tetragonal BaRhRuSn2 (P4/nmm, No. 129) by HISS (remark: doubtful: the k-mesh, or the interpolation on it, may be too coarse) -> density of states within about 0.2 eV of the Fermi energy 0.459 states/eV per atom
tetragonal NaHg2GaS4 (I-42m, No. 121), biaxial ε∥ = +0.75%, (001) plane by DFT-r2SCAN -> computed direct band gap 1.087 eV
rhombohedral NaBiS2 (R-3m, No. 166), initially P-3m1 by PET-OMAD-S (machine-learned potential) -> energy difference ΔE with respect to the R-3m phase 0.00 meV/atom
rhombohedral RuPdSi4 (R-3m, No. 166) by DFT (LDA) -> density of states within about 0.2 eV of the Fermi energy 0.359 states/eV per atom
cubic HCl (Fm-3m, No. 225), under 1.5 GPa pressure by TASK -> density of states within about 0.2 eV of the Fermi energy 0.258 states/eV per atom, average vF 2.973 10⁵ m/s
tetragonal V2PdNi3 (P4/mmm, No. 123) by DFT-HSE06 -> V/N 12 Å³ per atom
full-Heusler TiRu2Si, uniaxially strained by +1% along [110] by AM05+SOC -> density of states within about 0.2 eV of the Fermi energy 0.035 states/eV per atom
tetragonal CaIn2As (P4/mmm, No. 123) by DFT-PBEsol (remark: without LO-TO splitting) -> highest-frequency Γ mode without LO–TO splitting 181 cm⁻¹
tetragonal Mg2ScHg (I4/mmm, No. 139) by DFT-r2SCAN -> V/N 21 Å³ per atom
trigonal FeCo9Pt2 (P3m1, No. 156) by PBEsol+SOC -> net spin moment 1.5 μB/atom
Cd3Hg3Se5Te (P3m1) by SG4 -> heat of formation -0.3 eV per atom
hexagonal RbBaAs (P-62m, No. 189) by DFT (LDA) -> computed direct band gap 0.192 eV
Ag7Cd (Fm-3m) by SevenNet-0 (machine-learned potential) -> speed of sound (longitudinal, polycrystalline) 3.319 km s⁻¹, polycrystalline shear wave velocity 1.252 km s⁻¹, Debye characteristic temperature from elastic data 160.2 K
trigonal W2Mo2SSe7 (P3m1, No. 156), biaxial ε∥ = +0.5%, (0001) plane by GLLB-SC -> effective mass of electrons 0.63 m0
rhombohedral Ta2W3 (R-3m, No. 166), uniaxially strained by -4.5% along [0001] by DFT-r2SCAN -> ⟨ε⊥⟩ 1.546 %
hexagonal ScTiPt (P-62m, No. 189) by PET-OMat-S (machine-learned potential) -> V/N 19 Å³ per atom
orthorhombic RbTe (Pbam, No. 55), +2.4% strain along [100], no Poisson relaxation by DFT-r2SCAN -> mh* (harmonic average over directions) 0.671 m0, energy difference ΔE with respect to the unstrained lattice 1.392 meV/atom, uniaxial tensile stress (negative in compression) 0.449 GPa
CaMgAl4 (F-43m) by MACE-MPA-0 (machine-learned potential) -> bulk modulus K 58 GPa
rhombohedral GaAl2B2Sb5 (R3m, No. 160), R3m ordering, 30% unlike pairs by DFT-r2SCAN -> E_rel (reference: R3m ordering, 20% unlike pairs) 2.856 meV/atom
rhombohedral Ba2NCl (R-3m, No. 166) by PET-OMat-S (machine-learned potential) -> softest optical mode frequency at q = 0 (negative if unstable) 63.30 cm⁻¹
monoclinic MnFe4Ni3 (C2, No. 5) by DFT-HSE06 -> net spin moment 2.2 μB/atom
orthorhombic Ga4N3P (Amm2, No. 38) by PET-OMat-S (machine-learned potential) -> arithmetic mean of the Voigt and Reuss shear moduli 76.90 GPa, modulus of elasticity (Hill average) 191.0 GPa, polycrystalline Poisson's ratio ν (Hill average) 0.242, empirical-model Hv 11.61 GPa, speed of sound (longitudinal, polycrystalline) 6.551 km s⁻¹, polycrystalline shear wave velocity 3.823 km s⁻¹
monoclinic Ni6Ga2Cd (C2/m, No. 12) by r²SCAN+rVV10 (remark: doubtful: it includes the strain energy of another functional's geometry) -> heat of formation -0.1 eV per atom
monoclinic RhBi2 (C2/m, No. 12) by DFT-HSE06 -> density of states within about 0.2 eV of the Fermi energy 0.426 states/eV per atom
tetragonal PdCu2Ag (P4/mmm, No. 123) by DFT-HSE06 -> V/N 14 Å³ per atom
D023 MnPd3 (I4/mmm, No. 139), biaxial ε∥ = -2%, (100) plane by DFT-r2SCAN -> c lattice constant 15.29 Å, mass per unit volume 10.52 g cm⁻³, average nearest-neighbor distance 2.705 Å, distance from manganese to the closest atom in its first coordination shell 2.695 Å, distance from manganese to the furthest atom in its first coordination sphere 2.801 Å, perpendicular strain ε⊥ along the (100) normal 2.749 % [observed: unstrained MnPd3 (I4/mmm): a = 3.913, c = 15.496 Å (diffraction)]
orthorhombic KO (Cmce, No. 64), uniaxially strained by +1.5% along [100] by DFT (LDA) -> mh* (harmonic average over directions) 3.528 m0, energy difference ΔE with respect to the unstrained lattice 0.748 meV/atom, uniaxial tensile stress (negative in compression) 0.922 GPa
monoclinic Co2Pt2NiAl (C2/m, No. 12) by DFT-PBEsol -> heat of formation -0.3 eV per atom
orthorhombic Pb2ZnSnS4 (Pmm2, No. 25) by SevenNet-0 (machine-learned potential) (remark: without LO-TO splitting) -> highest-frequency Γ mode without LO–TO splitting 238 cm⁻¹
orthorhombic BaP2O4H4 (Ccce, No. 68), uniaxially strained by +1% along [001] by r²SCAN+D3(BJ) -> effective mass of electrons 0.72 m0
rhombohedral Fe3Ge2 (R-3m, No. 166), parallel (FM) spin order by DFT-PBEsol -> V/N 13 Å³ per atom
tetragonal SeO3 (P-42_1c, No. 114), under 2 GPa pressure by HSE06+D3(BJ) -> computed direct band gap 4.311 eV